DFT results

## hexagonal PtNi₅ in P6̄m2, hexagonal, -1.5% equibiaxial strain in (0001)
HSEsol results
calculated band gap: 0.0 eV

## rhombohedral BaRh₂Sn in R3̄m, rhombohedral
r2SCAN+rVV10 results
density of states within about 0.2 eV of the Fermi level: 0.676 states/eV per atom
mean Fermi velocity: 4.148 10⁵ m/s

## tetragonal Y₄AgIn in P4/mmm, tetragonal
DFT-r2SCAN results
resistivity times mean free path, ρλ (along c): 47.30 10⁻¹⁶ Ω m²

## triclinic TeOF₂ in P1, triclinic
rVV10 results
lowest optical phonon at the zone centre (negative if imaginary): 131.0 cm⁻¹

## tetragonal MgY₂ in P4/mmm, tetragonal
SOGGA results
density of states within about 0.4 eV of the Fermi level: 1.259 states/eV per atom

## tetragonal Ga₂AlP₂Sb in I4̄m2, tetragonal, at 1.5 GPa
DFT-r2SCAN results
remark: without LO-TO splitting
top optical phonon: 425 cm⁻¹

## W2Se3Te in P3m1
optB88-vdW results
calculated smallest direct gap: 0.970 eV

## Ge4SSeTe2 in R3m, at 4.5 GPa
DFT-HSE06 results
calculated band gap: 0.4 eV

## tetragonal SrMg₂InSn in I4mm, tetragonal
DFT-PBEsol results
remark: without LO-TO splitting
top optical phonon: 237 cm⁻¹

## rhombohedral Cd₅SSe₂Te₂ in R3m, rhombohedral
DFT-r2SCAN results
density of states within about 0.2 eV of the Fermi level: 0.160 states/eV per atom

## ScCoFeGe2 in I-4m2, -0.75% biaxial strain in the (001) plane
DFT-HSE06 results
density of states within about 0.2 eV of the Fermi level: 0.325 states/eV per atom
energy relative to the unstrained cell: 1.499 meV/atom
mean in-plane stress, positive in tension: -2.124 GPa

## Ni3Sn-type Ni₃In, +1.5% equibiaxial strain in (112̄0)
DFT-PBEsol results
calculated band gap: 0.0 eV
experimental value: unstrained Ni3In (P63/mmc): band gap = 0 eV (a metal, no gap)

## Mg2NiCu3 in R-3m
DFT-r2SCAN results
resistivity times mean free path, ρλ (along c): 14.07 10⁻¹⁶ Ω m²

## SnGe5N8 in F-43m, -0.8% biaxial strain in the (001) plane
PET-MAD-S 1.6 (machine-learned potential) results
mean lattice thermal conductivity at 300 K: 31.50 W/(m K)
lattice thermal conductivity across the c axis at 300 K: 31.73 W/(m K)
lattice thermal conductivity along the c axis at 300 K: 31.04 W/(m K)
mean lattice thermal conductivity at 300 K with a single isotope of each element: 33.22 W/(m K)

## orthorhombic MoCu₃ in Pmmn, orthorhombic, same cell size and shape as MoNi₃
DFT-PBEsol results
lowest optical phonon at the zone centre (negative if imaginary): 112.4 cm⁻¹

## rhombohedral Sn₅SSe₃Te in R3m, rhombohedral, +1.5% uniaxial deformation along [0001], cell otherwise fixed
DFT-HSE06 results
remark: doubtful: a control may not isolate what it is meant to, or may not be quite as described
calculated smallest direct gap: 0.384 eV
energy relative to the unstrained cell: 0.771 meV/atom
uniaxial stress, positive in tension: 0.484 GPa